Simulation summary

| Compound | Symmetry | System | measured | Functional | Remark | Result |
|---|---|---|---|---|---|---|
| SnF4 (tin(IV) fluoride) | I4/mmm, No. 139 | atomically thin sheet, 4-layer | - | LDA | - | cleaving energy 0.52 J/m2 |
| half-Heusler YNiSb | - | neutral Ne interstitial, 24-atom supercell, elemental reference states | - | LAK | doubtful: it includes the strain energy of another functional's geometry | ΔEf 2.04 eV |
| (11-20) ordered AlP0.5Sb0.5 surface | P3m1, No. 156 | 10.2-Å-thick slab | - | HSE06@PBE | - | ionization potential (IP) 5.23 eV |
| (001) TiMoSi4 surface | P2/c, No. 13 | 5.9-Å-thick slab | - | PET-OMat-S (machine-learned potential) | - | surface energy σ 1.91 J/m2 |
| (110) zircon-type yttrium orthovanadate surface | - | 7.5-Å-thick slab | - | GGA-PBEsol | - | ionization potential (IP) 7.50 eV |
| GaN (gallium nitride) | I-4m2, No. 119 | substitutional Ge on the N site, -2.4% (001) epitaxial strain, dopant fraction 1/16 | - | r²SCAN | - | theoretical highest occupied to lowest unoccupied eigenvalue gap 0.000 eV |
| (11-20) ordered In0.4Ga0.4Al0.2P surface | R3m, No. 160 | 6.0-Å-thick slab | - | r²SCAN | - | electron affinity (EA) 4.77 eV |
| (100) PdNiSi2 surface | Pmn21, No. 31 | 10.2-Å-thick slab | - | GGA-PBE | - | surface energy σ 1.47 J/m2 |
| SnSSe | P21/m | sheet, 1 layer | - | PBE+D3(BJ) | - | ionization potential (IP) 6.12 eV |
| LiPtF6 | R-3, No. 148 | - | - | LAK | - | density of states within about 0.4 eV of the Fermi energy 0.596 states/eV per atom |
| Na4BrF3 | Pm-3m, No. 221 | - | - | r²SCAN | - | directional harmonic mean hole mass ⟨1/mh*⟩⁻¹ 1.674 m₀ |
| Ba2MnO3 | C2/c, No. 15 | neutral Ba vacancy (site 1 of 2), 24-atom supercell | - | HSE | not the ground state | theoretical maximum gap around the Fermi energy 1.415 eV; theoretical highest occupied to lowest unoccupied eigenvalue gap 1.415 eV; total spin moment per cell 18 μB; maximum local spin moment 3.794 μB |
| (10-10) Mg4PBr5 surface | P-62m, No. 189 | 20.4-Å-thick slab | - | revPBE+D3(BJ) | doubtful: it includes the strain energy of another functional's geometry | surface energy σ 0.25 J/m2 |
| Ti2SiGe | P-6m2 | (010) surface, 3.5 Å film | - | GGA-PBEsol | doubtful | density of states within about 0.2 eV of the Fermi energy 0.472 states/eV per atom |
| ordered BaHg0.5Zn0.5O2 | P4/mmm, No. 123 | neutral Hg vacancy, (001) biaxial strain ε = +2% (indexed on the ordered crystal's axes), 32 atoms per cell, elemental reference states | - | MACE-MPA-0 (machine-learned potential) | - | ΔEf 1.44 eV |
| KCrAs2S7 | C2 | - | - | GGA-PBE | - | maximum local spin moment 2.544 μB |
| MoReS4 | Pmma, No. 51 | - | - | LDA (VWN) | - | density of states within about 0.4 eV of the Fermi energy 0.412 states/eV per atom |
| Na3CuO2 | C2/c, No. 15 | substitutional Cd on the Na site (4-fold site), sublattice concentration 1/12 | - | PW91 | - | theoretical maximum gap around the Fermi energy 0.837 eV; theoretical highest occupied to lowest unoccupied eigenvalue gap 0.000 eV |
| NbWAl6 | P4/mmm, No. 123 | neutral antisite Nb on the Al sublattice (next to 8 Al, 2 Nb and 2 W), 32-atom supercell | - | r²SCAN | - | average nearest-neighbor outward relaxation at the defect site 0.010 Å; maximum host-atom displacement 0.137 Å |
| Na2CaOF2 | P4/mmm, No. 123 | substitutional Cd on the Na site, sublattice concentration 1/8 | - | GGA-PBE | - | energy of substitution 2.33 eV |
| rutile germanium dioxide | - | - | a = 4.396 Å (298 K, X-ray powder diffraction), density = 6.286 g/cm³ (rutile, 293 K, X-ray) | GGA-PBEsol | - | a-axis lattice constant 4.435 Å; cell parameter along the c axis 2.893 Å; density 6.105 g/cc; avg. NN distance rNN 1.890 Å; avg. distance from Ge to its 6 NNs 1.900 Å |
| HfZrBr8 | P2 | - | - | HSE06@PBE | - | theoretical bandgap energy 4.21 eV |
| ordered FeCo2In0.5Al0.5 | R-3m, No. 166 | substitutional Cr on the Fe site, 12.5% Cr substitution | - | GGA-PBEsol | doubtful: the average over energy may be far from the value at the Fermi level itself, and can even change the other way | density of states within about 0.4 eV of the Fermi energy 0.565 states/eV per atom; spin polarization P close to the Fermi level 5.19 % |
| (100) Li2Mg surface | Cmcm, No. 63 | 9.8-Å-thick slab | - | GGA-PBEsol | - | density of states within about 0.2 eV of the Fermi energy 0.546 states/eV per atom |